Calculations on ordered Ba0.5Ca0.5Se (R-3m, no. 166) (in the BaCaTe2 lattice) with DFT (r2SCAN) yield a theoretical direct gap Eg,dir of 2.797 eV.
Calculations on orthorhombic BaSi2 (Pnma, no. 62) (-0.8% (010) biaxial strain) with hybrid DFT (HSE06) yield a theoretical direct gap Eg,dir of 1.424 eV. In the lab, BaSi2 (Pnma) shows a smallest direct gap of 1.39 eV (film, 500 nm, 295 K, direct absorption edge from photocurrent spectrum).
Calculations on GeSeH2 (Cm, no. 8) with hybrid DFT (HSE06) yield a theoretical direct gap Eg,dir of 3.188 eV.
Calculations on KCdAs (P4/nmm, no. 129) with TPSSh yield a theoretical direct gap Eg,dir of 0.910 eV.